B20 RuGe in P213, +1% uniaxial strain along [110] by SCAN+rVV10 → calculated E_g^dir 0.284 eV; vs experimental value: unstrained RuGe (B20 cubic, P213): band gap 0.15 eV (ceramic, electrical resistivity)
In4GaPSb4 in R3m by HSE → enthalpy of formation -0.2 eV/atom
MgCuP in F-43m by PET-OMAD-S (machine-learned potential) → bulk modulus K 87 GPa
RbMgScCl6 in P312 by r²SCAN (remark: doubtful) → conduction-band effective mass 5.19 mₑ
La2C2N4ClF in Pm by HISS+SOC → calculated E_g^dir 5.396 eV
Mo3WS4Se4 in P1 by rVV10 → cell volume per atom 20 Å3/atom
NaGaSnO4 in I-4 by r²SCAN → lattice thermal conductivity at 300 K, averaged over x, y and z 3.735 W/m-K, lattice thermal conductivity κ_⊥ (normal to c) at 300 K 3.903 W/m-K, lattice thermal conductivity κ_L along c at 300 K 3.397 W/m-K, average κ_L at 300 K (isotopically pure) 3.751 W/m-K
anticotunnite Li2O, +0.5% uniaxial strain along [010] by r²SCAN+D4 → static ε_r 13; vs experimental value: unstrained Li2O (Fm-3m): static permittivity 6 (at 7-15 GHz, before irradiation, microwave cavity perturbation)